According to r²SCAN+D3(BJ)+SOC, TaNb₂Hg₆In₃ in Cmmm has a volume of 21.7 Å³ per atom.

According to HSE12s, cubic titanium trialuminide has a volume of 15.4 Å³ per atom.

At the DFT-PBEsol level, Sc₂CuPd in Fm3̄m shows a volume of 17.0 Å³ per atom.

At the DFT-r2SCAN level, GaPO4 in C2221 shows a volume of 14.0 Å³ per atom. As measured, it has a volume of 13.89 Å³/atom (diffraction).

At the PET-MAD-S 1.6 (machine-learned potential) level, zinc blende SnGe (-2.25% biaxial strain parallel to (110)) shows a volume of 28.3 Å³ per atom.

According to GAM, AgIn₂NiBiSb in C2 has a volume of 23.0 Å³ per atom.

According to DFT-PBEsol, LiSe₈ in C2 has a volume of 25.8 Å³ per atom.

At the TPSS level, platinum digermanide in Pnnm shows a volume of 17.9 Å³ per atom. In the lab, it shows a volume of 17.39 Å³/atom (diffraction).